Simulation summary

Task: estimate the r²SCAN result for Ag4 Al3 Mg8 Te16 Zn1 (P-4m2).
Answer: energy of formation -0.7 eV/atom

Q: What does r²SCAN give for Ag1 Cu2 S4 Ta1 (P-42m)?
A: The energy of formation is -0.7 eV/atom.

Task: estimate the r²SCAN result for Bi3 Nb12 O36 Ru1 (Pm).
Answer: energy of formation -2.5 eV/atom

Task: estimate the r²SCAN result for Ca2 Mg1 Rh2 (Immm).
Answer: energy of formation -0.4 eV/atom

Task: estimate the r²SCAN+U result for Cu3 Nb1 O4 (I23).
Answer: energy of formation -1.5 eV/atom

Task: estimate the r²SCAN result for O4 Ta1 Y1 (I4₁/amd).
Answer: energy of formation -3.4 eV/atom
Measurements on O4 Ta1 Y1 (M' monoclinic, P2/c) find a formation enthalpy of -2067 kJ/mol (powder, 298 K, oxide melt solution calorimetry with literature oxide enthalpies).

Task: estimate the r²SCAN+U+rVV10 result for As1 Ge1 Ni2 O7 Rb1 (R-3).
Answer: energy of formation -1.6 eV/atom

Q: What does r²SCAN+rVV10 give for Cs1 Li6 Na1 O20 Si8 (P-1)?
A: The energy of formation is -2.8 eV/atom.